{"formula": "NbV3C4", "sg": "Pm-3m, #221", "xc": "PBEsol", "volume per atom [Å³ per atom]": 9.4}
{"formula": "beta-MoGe2", "sg": "I4/mmm", "case": "-0.8% uniaxial strain along [001]", "xc": "OFR2", "volume per atom [Å³ per atom]": 14.9, "observed": "unstrained MoGe2 (Pnma): volume 15.65 Å³/atom (diffraction)"}
{"formula": "SnSc4Te7", "sg": "P-3m1", "xc": "rVV10", "volume per atom [Å³ per atom]": 31.2}
{"formula": "Mg2Cd2ZnSe5", "sg": "Imm2, #44", "xc": "CAM-B3LYP+SOC", "volume per atom [Å³ per atom]": 26.7}
{"formula": "Y2Ir2Ag", "sg": "Immm, #71", "xc": "N12", "volume per atom [Å³ per atom]": 20.2}
{"formula": "Ca2Au2PSb", "sg": "P3m1, #156", "case": "at 2 GPa", "xc": "r2SCAN", "volume per atom [Å³ per atom]": 22.5}
{"formula": "Ta6IrPd", "sg": "I4/mmm, #139", "xc": "r2SCAN+SOC", "volume per atom [Å³ per atom]": 17.1}
{"formula": "Zn2Cd2STe3", "sg": "C2, #5", "xc": "PET-MAD-S 1.6 (machine-learned potential)", "volume per atom [Å³ per atom]": 29.1}
{"formula": "ZnPb4Se2Te3", "sg": "I-4m2, #119", "xc": "PBEsol", "volume per atom [Å³ per atom]": 39.0}
{"formula": "Bi6WO12", "sg": "R-3", "xc": "r2SCAN", "volume per atom [Å³ per atom]": 15.5}
{"formula": "CaPb2SnTe4", "sg": "P2/m, #10", "xc": "optPBE-vdW", "volume per atom [Å³ per atom]": 34.8}
{"formula": "rock-salt SnSe", "sg": "Fm-3m, #225", "xc": "optPBE-vdW", "volume per atom [Å³ per atom]": 28.4, "observed": "volume 27.27 Å³/atom (diffraction)"}
{"formula": "V2Pt3", "sg": "I4/mmm, #139", "xc": "PET-OMat-S (machine-learned potential)", "volume per atom [Å³ per atom]": 14.5}
{"formula": "Zn5S3TeSe", "sg": "P1, #1", "xc": "Stillinger-Weber (force field)", "volume per atom [Å³ per atom]": 22.3}
{"formula": "Sc2ZnAl", "sg": "P4/mmm, #123", "case": "+1% biaxial strain in the (110) plane", "xc": "r2SCAN+D3(BJ)", "volume per atom [Å³ per atom]": 18.8}
{"formula": "TaNbNi2", "sg": "P4/mmm, #123", "xc": "PET-OMat-S (machine-learned potential)", "volume per atom [Å³ per atom]": 14.3}
{"formula": "BeCu2SnTe4", "sg": "I-4, #82", "case": "-2.4% uniaxial strain along [100]", "xc": "PBEsol+D3(BJ)", "volume per atom [Å³ per atom]": 25.2}
{"formula": "Ba2Ag2In", "sg": "Immm, #71", "xc": "r2SCAN+SOC", "volume per atom [Å³ per atom]": 31.5}
{"formula": "Cs2KRbAu4Se4", "sg": "Imm2, #44", "case": "-1% uniaxial strain along [100]", "xc": "r2SCAN", "volume per atom [Å³ per atom]": 34.2}
{"formula": "InGaSe2", "sg": "P-1", "xc": "HSE06", "volume per atom [Å³ per atom]": 28.6}
{"formula": "In2GaAlN4", "sg": "Pm, #6", "xc": "LAK", "volume per atom [Å³ per atom]": 13.6}
{"formula": "Li2PbGeS4", "sg": "I-42m, #121", "xc": "r2SCAN", "volume per atom [Å³ per atom]": 20.9}
{"formula": "MgAu2Sn", "sg": "P4/mmm", "xc": "SevenNet-l3i5 (machine-learned potential)", "volume per atom [Å³ per atom]": 20.0}
{"formula": "CaZnAsCl", "sg": "R-3m, #166", "xc": "LDA", "volume per atom [Å³ per atom]": 21.4}
{"formula": "Na2LiRhCl6", "sg": "R3", "xc": "r2SCAN+D3(BJ)", "volume per atom [Å³ per atom]": 22.7}
{"formula": "Li2SiF6", "sg": "P-31m", "xc": "r2SCAN", "volume per atom [Å³ per atom]": 9.0}
{"formula": "Sn3Si7", "sg": "I-4m2", "xc": "SevenNet-l3i5 (machine-learned potential)", "volume per atom [Å³ per atom]": 24.5}
{"formula": "GaAlBAs3", "sg": "C222_1, #20", "xc": "PET-MAD-S 1.6 (machine-learned potential)", "volume per atom [Å³ per atom]": 19.3}
{"formula": "AgBeAs", "sg": "P63/mmc", "xc": "AM05", "volume per atom [Å³ per atom]": 16.1}
{"formula": "NbPt", "sg": "P4/mmm, #123", "xc": "TM", "volume per atom [Å³ per atom]": 15.9}
{"formula": "beta-TeO3", "case": "+2.4% biaxial strain in the (0001) plane", "xc": "PBEsol", "volume per atom [Å³ per atom]": 12.2, "observed": "unstrained TeO3 (R-3c): volume 11.35 Å³/atom (diffraction)"}
{"formula": "wurtzite SiGe", "sg": "P6_3mc, #186", "case": "+2.4% biaxial strain in the (0001) plane", "xc": "GFN1-xTB (tight binding)", "volume per atom [Å³ per atom]": 24.0}